Computed values

We ran HSE06 on SnSi4O9 in C2 (at 3 GPa) and found that its lattice constant a is 7.016 Å, its lattice constant b is 11.00 Å, its lattice constant c is 4.335 Å, its density is 4.079 g/cm³, its mean distance to the nearest neighbour is 1.671 Å and its shortest distance from O to its first shell of neighbours is 1.597 Å. We ran r2SCAN on alpha-MoB<sub>2</sub> (biaxially strained by -1.5% in the (11-20) plane) and found that its lattice constant a is 2.990 Å, its lattice constant c is 3.275 Å, its density is 7.610 g/cm³, its mean distance to the nearest neighbour is 1.937 Å, its shortest distance from Mo to its first shell of neighbours is 2.370 Å and its longest distance from Mo to its first shell of neighbours is 2.396 Å. Measurements on unstrained MoB2 (AlB2 type, P6/mmm) find a = 3.05, c = 3.113 Å and a density of 7.78 g/cm³ (X-ray density). When Ru5NiSi6 in C2/m (-1% uniaxial strain along [010]) is calculated with r2SCAN, the lattice constant a is 12.28 Å, the lattice constant b is 4.074 Å, the lattice constant c is 7.108 Å, the density is 8.302 g/cm³, the mean distance to the nearest neighbour is 2.482 Å and the shortest distance from Ni to its first shell of neighbours is 2.461 Å. We ran r2SCAN on RuCo<sub>6</sub>Ag<sub>3</sub> in P3m1 and found that its lattice constant a is 2.657 Å, its lattice constant c is 21.49 Å, its density is 9.840 g/cm³ and its mean distance to the nearest neighbour is 2.503 Å. We ran r2SCAN on MgHfPtZn in P42/mmc and found that its lattice constant a is 4.552 Å, its lattice constant c is 6.565 Å, its density is 11.31 g/cm³, its mean distance to the nearest neighbour is 2.806 Å, its shortest distance from Zn to its first shell of neighbours is 2.806 Å and its longest distance from Zn to its first shell of neighbours is 2.806 Å. We ran PBEsol on CaCrRh<sub>2</sub> in P4/mmm (at 12 gigapascals) and found that its lattice constant a is 2.865 Å, its lattice constant c is 7.132 Å, its density is 8.447 g/cm³, its mean distance to the nearest neighbour is 2.589 Å, its shortest distance from Cr to its first shell of neighbours is 2.497 Å and its longest distance from Cr to its first shell of neighbours is 2.497 Å. We ran r2SCAN+D3(BJ) on CH<sub>6</sub>N<sub>3</sub>O<sub>4</sub>Re in P-1 (at 4 gigapascals) and found that its lattice constant a is 4.571 Å, its lattice constant b is 7.368 Å, its lattice constant c is 8.254 Å, its density is 3.949 g/cm³, its mean distance to the nearest neighbour is 1.273 Å and its shortest distance from O to its first shell of neighbours is 1.734 Å. As measured, CH6N3O4Re (P-1) has a = 4.966, b = 7.719, c = 8.442 Å (single crystal, 100 K, single-crystal diffraction, on the paper's own axes). When Sc<sub>2</sub>AlInTe<sub>6</sub> in Cm is calculated with rev-vdW-DF2 (remark: doubtful: the cells may differ in a second way, such as a distortion that only some of them made, so their differences needn't come from the stated change), the lattice constant a is 20.25 Å and the β of the conventional cell is 97.31 °. When ordered Sc<sub>0.8</sub>Al<sub>0.2</sub>N in I4/m is calculated with r2SCAN, the lattice constant a is 6.988 Å, the lattice constant c is 4.461 Å, the density is 4.220 g/cm³ and the mean distance to the nearest neighbour is 2.162 Å. We ran r2SCAN on Ge<sub>3</sub>Si<sub>4</sub>C<sub>3</sub> in Cm and found that its lattice constant a is 18.37 Å, its lattice constant b is 3.350 Å, its lattice constant c is 4.806 Å, its density is 4.258 g/cm³, its mean distance to the nearest neighbour is 2.014 Å and its β of the conventional cell is 105.0 °. We ran r2SCAN on TaAlSi in P2<sub>1</sub>/m (biaxially strained by +0.75% in the (010) plane) and found that its lattice constant a is 8.740 Å, its lattice constant b is 3.615 Å, its lattice constant c is 11.77 Å, its density is 8.431 g/cm³, its mean distance to the nearest neighbour is 2.593 Å and its shortest distance from Al to its first shell of neighbours is 2.592 Å. When Pb4Ga4GeS12 in P-421c is calculated with HSE06, the lattice constant a is 12.84 Å, the lattice constant c is 6.260 Å, the density is 5.036 g/cm³, the mean distance to the nearest neighbour is 2.363 Å, the shortest distance from Pb to its first shell of neighbours is 2.781 Å and the longest distance from Pb to its first shell of neighbours is 3.611 Å. In the lab, Pb4Ga4GeS12 (P-421c) shows a = 12.673, c = 6.128 Å (293 K, diffraction) and a density of 5.281 g/cm³ (tetragonal, calculated from X-ray cell). We ran r2SCAN on Y4PdCu2Zn in R-3m and found that its lattice constant a is 4.945 Å, its lattice constant c is 24.25 Å, its density is 6.348 g/cm³ and its mean distance to the nearest neighbour is 2.992 Å. When ScMo<sub>2</sub>AlIn<sub>3</sub> in Fmm2 is calculated with r2SCAN, the lattice constant a is 5.532 Å, the lattice constant b is 9.720 Å, the lattice constant c is 9.966 Å, the density is 7.540 g/cm³ and the mean distance to the nearest neighbour is 2.769 Å. We ran r2SCAN on Zr<sub>2</sub>MoSi<sub>2</sub> in P4/mbm and found that its lattice constant a is 6.714 Å, its lattice constant c is 3.799 Å, its density is 6.489 g/cm³, its mean distance to the nearest neighbour is 2.564 Å, its shortest distance from Si to its first shell of neighbours is 2.417 Å and its longest distance from Si to its first shell of neighbours is 2.798 Å. We ran HSE06 on ordered AlP<sub>0.5</sub>Sb<sub>0.5</sub> in Pmc2<sub>1</sub> and found that its lattice constant a is 4.095 Å, its lattice constant b is 7.109 Å, its lattice constant c is 6.740 Å, its density is 3.499 g/cm³ and its mean distance to the nearest neighbour is 2.449 Å. We ran PBEsol on γ-MnS in P63mc (spins parallel) and found that its lattice constant a is 3.936 Å, its lattice constant c is 6.337 Å, its density is 3.398 g/cm³ and its mean distance to the nearest neighbour is 2.397 Å. When MnS (wurtzite, P63mc) is measured, a = 3.985, c = 6.45 Å (298 K). When MnS (γ, red, hexagonal, P63mc) is measured, the density is 3.26 g/cm³. When WCo<sub>5</sub> in Cmmm is calculated with PBEsol, the lattice constant a is 3.528 Å, the lattice constant b is 10.51 Å, the lattice constant c is 3.530 Å, the density is 12.15 g/cm³, the mean distance to the nearest neighbour is 2.448 Å and the shortest distance from Co to its first shell of neighbours is 2.418 Å. We ran r2SCAN+rVV10 on NiAlCl<sub>6</sub> in C2/m (biaxially strained by +3% in the (100) plane) and found that its lattice constant a is 11.56 Å, its lattice constant b is 10.59 Å, its lattice constant c is 5.953 Å, its density is 2.790 g/cm³, its mean distance to the nearest neighbour is 2.274 Å and its shortest distance from Ni to its first shell of neighbours is 2.226 Å. We ran PBEsol on FeCo4In5 in P4/mmm and found that its lattice constant a is 3.056 Å, its lattice constant c is 15.79 Å, its density is 9.745 g/cm³ and its mean distance to the nearest neighbour is 2.668 Å. When Ag<sub>5</sub>Te<sub>2</sub>Se in C2/c (biaxially strained by +1.2% in the (001) plane) is calculated with r2SCAN, the lattice constant a is 4.693 Å, the lattice constant b is 13.86 Å, the lattice constant c is 13.10 Å, the density is 6.810 g/cm³, the mean distance to the nearest neighbour is 2.660 Å and the shortest distance from Te to its first shell of neighbours is 2.740 Å. When 1T-TaS2 in P-3m1 (-1% uniaxial strain along [11-20]) is calculated with r2SCAN+D3(BJ), the lattice constant a is 3.362 Å, the lattice constant c is 5.925 Å, the density is 7.062 g/cm³, the mean distance to the nearest neighbour is 2.461 Å, the shortest distance from Ta to its first shell of neighbours is 2.461 Å and the longest distance from Ta to its first shell of neighbours is 2.466 Å. When unstrained TaS2 (1s, P-3m1) is measured, the density is 7.16 g/cm³ (x-ray). When unstrained TaS2 (octahedral coordination, P-3m1) is measured, a = 3.36, c = 5.9 Å. We ran r2SCAN+rVV10 on TiMo<sub>3</sub>S<sub>2</sub>Te<sub>6</sub> in P3m1 and found that its lattice constant a is 3.480 Å, its lattice constant c is 27.42 Å, its density is 6.731 g/cm³, its mean distance to the nearest neighbour is 2.638 Å, its shortest distance from Te to its first shell of neighbours is 2.709 Å and its longest distance from Te to its first shell of neighbours is 2.740 Å. We ran r2SCAN on BaAuAg in C2/m (uniaxial [100] strain of -1.5%) and found that its lattice constant a is 11.75 Å, its lattice constant b is 4.888 Å, its lattice constant c is 8.337 Å, its density is 8.553 g/cm³, its mean distance to the nearest neighbour is 2.998 Å and its shortest distance from Au to its first shell of neighbours is 2.798 Å. We ran r2SCAN on PtPdRb2O4 in No. 38 (+1.2% isotropic strain within the (100) plane) and found that its lattice constant a is 5.974 Å, its lattice constant b is 4.829 Å, its lattice constant c is 12.19 Å, its density is 5.066 g/cm³, its mean distance to the nearest neighbour is 2.190 Å and its shortest distance from O to its first shell of neighbours is 1.964 Å. When Cu<sub>2</sub>Ge in Fm-3m is calculated with r2SCAN, the lattice constant a is 5.623 Å, the density is 7.463 g/cm³, the mean distance to the nearest neighbour is 2.435 Å and the shortest distance from Cu to another atom is 2.435 Å. We ran r2SCAN on RbAg<sub>3</sub>I<sub>6</sub> in Cmmm (at 6 gigapascals) and found that its lattice constant a is 10.22 Å, its lattice constant c is 3.897 Å, its density is 6.255 g/cm³, its mean distance to the nearest neighbour is 2.801 Å, its shortest distance from Ag to its first shell of neighbours is 2.706 Å and its longest distance from Ag to its first shell of neighbours is 2.906 Å. We ran PBEsol on Nb<sub>2</sub>Cu<sub>3</sub>Al in P6<sub>3</sub>/mmc and found that its lattice constant a is 4.928 Å, its lattice constant c is 7.888 Å, its density is 8.077 g/cm³ and its mean distance to the nearest neighbour is 2.547 Å. When double perovskite Ca<sub>3</sub>WO<sub>6</sub> (uniaxial [100] strain of +1.2%) is calculated with r2SCAN, the lattice constant a is 5.611 Å, the lattice constant b is 5.810 Å, the lattice constant c is 9.741 Å, the density is 5.100 g/cm³, the mean distance to the nearest neighbour is 2.049 Å and the shortest distance from W to its first shell of neighbours is 1.925 Å. Experiment gives Ca3WO6 (P21/c) a = 5.54, b = 5.79 Å (powder XRD, on the paper's own axes). When La<sub>2</sub>BiSbO<sub>4</sub>Te<sub>2</sub> in Amm2 is calculated with PBEsol, the lattice constant a is 5.663 Å, the lattice constant b is 5.663 Å, the lattice constant c is 12.55 Å, the density is 7.656 g/cm³ and the mean distance to the nearest neighbour is 2.484 Å. We ran r2SCAN+D3(BJ) on Mo3S2Te4 in P3m1 (at 4.5 GPa) and found that its lattice constant a is 3.342 Å, its lattice constant c is 19.95 Å, its density is 7.422 g/cm³, its mean distance to the nearest neighbour is 2.598 Å, its shortest distance from Te to its first shell of neighbours is 2.678 Å and its longest distance from Te to its first shell of neighbours is 2.679 Å. When ordered Mg<sub>0.4</sub>Zn<sub>0.6</sub>S in Imm2 is calculated with HSE06, the lattice constant a is 3.894 Å, the lattice constant b is 19.55 Å, the lattice constant c is 5.511 Å, the density is 3.206 g/cm³, the mean distance to the nearest neighbour is 2.367 Å and the shortest distance from S to its first shell of neighbours is 2.353 Å.